| Crystal | Symmetry | System | Method | Remark | Electronic contribution to the dielectric constant | observed |
|---|---|---|---|---|---|---|
| cubic rubidium cobalt fluoride (RbCoF3) | Pm-3m | on the r2SCAN structure | PBEsol+U | on the structure from r²SCAN | 2.68 | electronic permittivity 2.18 (infrared reflectivity fit) |
| trigonal Sr5Nb4O15 | P-3c1 | - | DFT (LDA) | - | 4.98 | - |
| Ba3MgTa2O9 | P-3m1 | - | DFT-r2SCAN | - | 4.23 | - |
| 6H-Ba3ZnSb2O9 | - | on the r2SCAN+rVV10 structure | DFT-r2SCAN | - | 3.97 | - |